r²SCAN ΔSCF predicts that an O atom (neighbours Ga at 1.89 Å (which has 4 O), Ga at 1.90 Å (5 O), In at 2.18 Å (6 O)) in amorphous mixed oxide of indium, gallium and zinc in the atomic proportions 1:4:1 (quenched sample no. 1, free of defects) (remark: not checked against measurements; a learned potential made the glass) has an O 1s XPS binding energy shift vs. the mean over O atoms in the defect-free film of 0.06 eV.
ωB97M-V//ωB97X-D3(BJ) gives the gas-phase reaction Hf(CH3)2Cp2 + Si(OH)(NH2)3 → Hf(OSi(NH2)3)(CH3)Cp2 + CH4 (second reactant: a molecular model of a silanol on nitride; surface modeled: silicon nitride) (remark: not checked against measurements) an enthalpy barrier at 298 K with respect to the free reactants on the singlet potential energy surface of 9.0 kJ mol⁻¹.
ωB97X-D3(BJ) gives gaseous FeOBr2⁻ (sextet, anion of: dibromooxoiron) a harmonic vibrational wavenumber (mode 1 of 6, in increasing order) of 70 cm⁻¹, a harmonic vibrational wavenumber (mode 2 of 6, in increasing order) of 126 cm⁻¹, a harmonic vibrational wavenumber (mode 3 of 6, in increasing order) of 141 cm⁻¹, a harmonic vibrational wavenumber (mode 4 of 6, in increasing order) of 226 cm⁻¹, a harmonic vibrational wavenumber (mode 5 of 6, in increasing order) of 280 cm⁻¹ and a harmonic vibrational wavenumber (mode 6 of 6, in increasing order) of 875 cm⁻¹.
TASK on r²SCAN geometries predicts that Si-site-doped SiGe (F-43m) with 7.3×10²⁰ Pb atoms per cm³ (3.12% of that sublattice) (ordered alloy phase, periodic dopants in the neutral charge state, undoped r2SCAN lattice vectors, spin-orbit effects omitted) (remark: not checked against measurements) has a dopant-induced shift of the lowest CBM sublevel of -0.015 eV, a fraction of conduction-band-edge spectral weight in the lowest of the split levels of 88 %, a ΔE_C on doping, 2nd-lowest sublevel of the split edge of 0.127 eV and a fraction of conduction-band-edge spectral weight in the second lowest of the split levels of 10 %.
B2GP-PLYP-D3(BJ)//ωB97X-D3(BJ) predicts that the gas-phase dissociative electron attachment e⁻ + GaF3(NHMe2) → GaF2(NHMe2)⁻ (as loosely held pieces) + F (remark: not checked against measurements) has a thermochemical threshold at 0 K of 3.75 eV.
PBEsol gives H at the coincidence interface between Cu(111) and bcc Ta(110) (one solute per 0.78 nm² of interface, lattice-matched at 14:10 surface cells with a 10.2° twist, mismatch strain of 3.1% and -2.7% taken up by Ta) (remark: the same calculation in r2SCAN missed its lab check; an idealized interface, with no sites tried inside the Ta; the conductor would break within itself first) a Rice-Wang ΔW_sep per solute, solute retained on the cleaved Cu surface (< 0 embrittling) of 0.02 eV.
r²SCAN + T-matrix and Boltzmann transport gives Si(i) in wurtzite AlN (q = +2, defect density 1×10²⁰ cm⁻³, without phonon-carrier scattering, orientational average) (remark: this method missed its lab check on dopants that give free carriers; the defect's scattering is probably a little low; rough, as a distortion around the defect is nearly unstable) a phonon thermal conductivity at 200 K of 155 W m⁻¹ K⁻¹, a phonon thermal conductivity at 400 K of 96.1 W m⁻¹ K⁻¹ and a phonon thermal conductivity at 600 K of 71.6 W m⁻¹ K⁻¹.
PBEsol ΔSCF on r²SCAN+rVV10 geometries predicts that an In atom (bonded to 3 C, and to O of the surface) of intact adsorbed InEt3 on α-Al2O3 (0001) (hydroxylated, bridging OH: 15.3 nm⁻²) (adsorption density 0.73 nm⁻²) (remark: not checked against measurements) has a core-level In 3d5/2 binding-energy shift (relative to In bonded to 3 C in gaseous InEt3) of -1.96 eV.
harmonic transition-state theory on RPBE//rev-vdW-DF2 gives SiHF3* → SiHF2* + F* on Ru/Si-terminated RuSi(110) with the CsCl structure (remark: a pose with a barely broken bond is lower; the barrier may be too low, as DFT didn't follow the whole path; it probably has a faster way to split; DFT didn't follow the whole path; the reactant is unbound in this method, so this means little) a log10 k_f(200 °C) in s⁻¹ of -2.7, a log10 k_f(300 °C) in s⁻¹ of -0.2 and a log10 k_f(400 °C) in s⁻¹ of 1.5.
r²SCAN+rVV10 on rescaled r²SCAN geometries predicts that AlRh (Pm-3m, No. 221) has an E_f of -1.16 eV per atom. When AlRh (Pm-3m) is measured, the formation enthalpy is -212.7 kJ/mol (powder, direct synthesis calorimetry).
binary-encounter-Bethe (BEB) theory on Hartree-Fock orbitals with an ωB97M-V threshold gives gaseous BH3(CO) (name: carbonyltrihydridoboron) (remark: not checked against measurements) a total electron-impact ionization cross section at 200 eV of 4.46 Å², a total electron-impact ionization cross section at 500 eV of 2.66 Å² and a total electron-impact ionization cross section at 1000 eV of 1.63 Å².
HSE06 on r²SCAN+rVV10 geometries predicts that a freestanding HfO2 membrane with (111) faces and 3 cation layers, derived from the polar oIII polymorph (Pca2_1) (polar axis along c, in-plane lattice parameters relaxed, areas refer to the as-cut cell, clean surfaces) (remark: not checked against measurements) has a relative energy of the parent bulk polymorph, referenced to bulk monoclinic P21/c of 72.4 meV per cation and an E_vac at the face with positive polarisation charge referenced to E_vac at the face with negative polarisation charge of -1.47 eV.
HSE06 gives the Σ7 (111) twist grain boundary in diamond-cubic Si (remark: not checked against measurements; the cut leaves faces that lie above the crystal's plain ones; may depend on the cell's size) a separation work of 2.81 J m⁻².
r2SCAN gives (O2)_i in a-InGaZnO4 (270 K/ps quench) (site: beside a void, form at q = 0: triplet O2, metal bonds: none on either O, E_C − E_F = 0 eV, reference: O2(g)) (remark: a learned potential made the glass; not checked against measurements, and a related check on crystals missed; without dispersion; one site in one model; includes a lasting rearrangement of the glass) a formation energy at charge -1 of -0.37 eV and a formation energy at charge -2 of -0.96 eV.
PBEsol gives TiO2 with a rutile-type crystal structure (P42/mnm film in (001) orientation, strained toward RhO2 by 25% of the lattice mismatch, ideal rutile axes labeled so that a ≤ b, one domain, fixed lattice vectors, T = 0 K) (remark: the same calculation in r2SCAN+rVV10 missed its lab check; undoped rutile TiO2 comes out much too soft) a secant permittivity along the film normal between ±1 MV/cm of 370, an induced out-of-plane polarisation at a field of 1 MV/cm of 32.65 μC cm⁻² and an ESD (1 MV/cm, field normal to film) of 11.58 J/cm³.
ωB97M(2)//PBE0-D3(BJ) predicts that the gas-phase reaction ReBr(CO)5 → ReBr(CO)4 + CO (remark: not checked against measurements) has a DH_298 (bond dissociation enthalpy) of 134.8 kJ mol⁻¹.
one-shot HSE06 on r²SCAN+rVV10 orbitals and geometries gives a freestanding Hf0.5Zr0.5O2 membrane with (111) faces and 5 cation layers, derived from the polar oIII polymorph (Pca2_1) (c as the polar axis, Hf layers alternating with Zr layers, each surface carrying 1 adsorbed NH3 per 45 Å²) (remark: not checked against measurements; sensitive to the arrangement of H; the k-mesh can miss a band edge) an IE (positive polar face) of 5.02 eV, an ionization energy (IE) at the face with negative polarization charge of 6.56 eV, an E_ea (positively polarised face) of 0.84 eV, a χ (P⁻ surface) of 2.38 eV and a calculated band gap (counting any surface states) of 4.18 eV.
rev-vdW-DF2 predicts that W(N(CH3)2)2 adsorbed on Si-terminated tetragonal WSi2(112) (remark: this method missed its lab check) has an E_f (vs. W(s), CH4(g), NH3(g), H2(g)) of 1.98 eV.
LAK on r²SCAN geometries predicts that a Ga atom (neighbours O at 1.84, 1.88, 1.93 and 1.95 Å; nearest metal In at 2.97 Å; 1.8 Å from the defect) at an O vacancy (charge +1; the missing O was bonded to 1 In, 2 Ga and 1 Zn; nearest metals Ga at 1.8 Å, Ga at 1.9 Å, In at 2.2 Å, Zn at 2.2 Å and In at 3.7 Å) in amorphous mixed oxide of indium, gallium and zinc in the atomic proportions 2:1:1 (remark: a learned potential made the glass; this form is never the stable one in HSE06) has an integrated s spin density within the atom's PAW sphere of 0.015 electrons, a p-projected spin density integrated over the atomic PAW sphere of 0.023 electrons and a d-projected spin population within the atomic PAW sphere of 0.014 electrons.
rev-vdW-DF2//r²SCAN+rVV10 predicts that the reaction CH3* + H* → CH4(g) (recombinative desorption) at the two atoms of the upper terrace's last dimer (Si-CH3 and Ge-H) on otherwise bare Si(001)-2×1 surface with rebonded SB-type steps (4.73 nm² supercell) (remark: r2SCAN+rVV10 missed its lab check on barriers; a structure isn't fully relaxed; its electronic state is in doubt; the steps were kept buckled, though a level form with spins is lower in some methods) has a barrier for the back reaction of the adsorbed products of 1.18 eV.
harmonic transition-state theory on RPBE//rev-vdW-DF2 predicts that the reaction Co(acac)2* → Co(CH3C(O)CHC(CH2)O)(acac)* + H* on Co(0001) (acac: acetylacetonate) (remark: it probably has a faster way to split) has a base-10 logarithm of the per-site reverse rate constant in s⁻¹ at 300 °C and unit coverages of 6.9 and a log10 of the reactive uptake coefficient per gas-surface collision at T = 300 °C of -23.4.
r²SCAN+rVV10 gives HBr adsorption on GaN(0001) covered by OH on 0.75 and H2O on 0.25 of the top Ga atoms (molecularly adsorbed at 0.95 per nm²) (remark: the slab has an unscreened polarization field; the surface is metastable, as it has a lower form; at best metastable, as a reacted form is lower in r2SCAN+rVV10) a deformation energy of the substrate of 0.05 eV, an adsorbate strain energy (distortion/interaction analysis) of 0.01 eV, an interaction energy (E_int) of the distorted fragments, adsorbate and surface of -0.31 eV, a ΔE_c,nl on adsorption (nonlocal dispersion term) of -0.12 eV, a change in zero-point energy upon adsorption of 0.04 eV and a highest harmonic wavenumber of the adsorbate of 2407 cm⁻¹.
PBE0-D3(BJ)//ωB97X-D3(BJ) predicts that the gas-phase ligand exchange Ru(C2H5)Cp(CO)2 + Al(CH3)2Cl → RuCpCl(CO)2 + Al(C2H5)(CH3)2 (remark: not checked against measurements) has an enthalpy barrier at 298 K with respect to the free reactants on the singlet potential energy surface of 118.6 kJ mol⁻¹.
r²SCAN on r²SCAN+rVV10 geometries gives a B atom (in BF2; bonded to 2 F, and to O of the surface) of reacted BF3 (split into BF2 (on O) and F (on Si)) on dehydrated a-SiO2 (strained, exposed Si sites, 1.4 free OH nm⁻²) (adsorption density 0.69 nm⁻²) (remark: one small patch, and a learned potential made the glass; the surface is metastable, as it has a lower form; other products may be lower) a net Bader charge of the boron atom in the ground state of 2.43 e, a QTAIM charge of B in the presence of the core hole, including the hole's charge of 2.36 e and an increase in the adsorbate's Bader electron population with the core hole (an overestimate of the charge transfer) of 0.52.
r²SCAN on r²SCAN+rVV10 geometries predicts that a Cl atom (in Al2Cl5; bonded to Al; one of 2 alike) of reacted Al2Cl6 (split into Al2Cl5 (on Cu) and Cl (on Cu)) on uncovered (111) face of copper (adsorption density 1.14 nm⁻²) (remark: other products may be lower) has a net Bader charge of the chlorine atom in the ground state of -0.75 e, a QTAIM charge of Cl in the presence of the core hole, including the hole's charge of -0.07 e and an increase in the adsorbate's Bader electron population with the core hole (an overestimate of the charge transfer) of 0.70.
harmonic transition-state theory on r²SCAN+rVV10//rev-vdW-DF2 gives dissociation of adsorbed SiH3OC(CH3)(CHC(CH3)(O)) into adsorbed SiH2OC(CH3)(CHC(CH3)(O)) and an adsorbed H atom on the Co/Si-terminated (110) surface of CoSi2 (remark: the same calculation in rev-vdW-DF2 missed its lab check on barriers; it probably has a faster way to split) a base-10 logarithm of the per-site reverse rate constant in s⁻¹ at 300 °C and unit coverages of -0.9 and a log10 of the reactive uptake coefficient per gas-surface collision at T = 300 °C of 0.0.
PW6B95-D3(BJ)//ωB97X-D3(BJ) gives an intermediate of the gas-phase abstraction MoO2I2 + SiH3 → MoO2I + SiH3I (doublet, with both the old and the new bonds, off the path) (remark: not checked against measurements) a 298 K enthalpy referenced to the isolated reactants of -102.7 kJ mol⁻¹.
RPBE on rescaled rev-vdW-DF2 geometries gives fluorine replacing one host atom in the outermost plane of the ruthenium (0001) surface (F moves off-site on relaxation) (remark: the same calculation in rev-vdW-DF2 missed its lab check on pure metals) an E_f(F_Ru) vs. HF(g) − 0.5 H2(g) and solid Ru of 0.93 eV and an E_seg (vs. equivalent site 4.2 Å deep, negative when this site is preferred) of -3.66 eV.
r²SCAN+rVV10 gives the reaction Si-N + NH3 → Si-NH2 + H-N of one molecule with one Si-N bond in amorphous Si44N62H26 (a model of SiN:H at 20 at.% H concentration) (single representative site, originally r(Si–N) = 1.72 Å, 4 N on the target Si, 3 Si on the leaving N, angles to the bond 123°/147°, molecule alongside prior to reaction) (remark: the glass is a bond-switching model) a d(Si–N) between the attacked and leaving atoms of 1.71 Å, a distance of the molecule's nitrogen atom from the attacked silicon atom of 6.03 Å, a N(molecule)–H(transferred) distance of 1.02 Å and a distance d(N–H) between the leaving and transferred atoms of 5.79 Å.
ωB97M(2)//PBE0-D3(BJ) predicts that the gas-phase reaction Te(OiPr)2 → TeH(OiPr) + Me2CO (remark: not checked against measurements) has an enthalpy of activation at 298 K (one step) of 183.4 kJ mol⁻¹.
r2SCAN gives Mg substituting for Ni at the Σ3 (112)[1-10] symmetric tilt grain boundary in CsCl-type NiAl (substituting for Ni 2.4 Å from the boundary plane, one solute atom per 0.80 nm²) (remark: not checked against measurements) an E_seg vs. substitutional solute in bulk NiAl (E_seg < 0: segregation favored) of 0.05 eV.
r²SCAN ΔSCF on r²SCAN+rVV10 geometries predicts that a surface Ir atom (bonded to 9 Ir, and to O of the adsorbate; 0.1 Å above the adsorbate-free surface's top heavy atom; one of 3 alike) beside reacted N2O (split into N2 (on Ir) and O (on Ir)) on uncovered (111) face of iridium (adsorption density 0.98 nm⁻²) (remark: other products may be lower) has a BE(Ir 4f7/2) relative to the Fermi edge with single-line experimental calibration of 60.57 eV, an Ir 4f7/2 BE shift from the substrate signal of -0.24 eV, an initial-state contribution to the substrate-referenced iridium 4f7/2 binding-energy shift of -0.26 eV and a final-state (screening) contribution to the Ir 4f7/2 binding energy shift from the substrate line of 0.02 eV.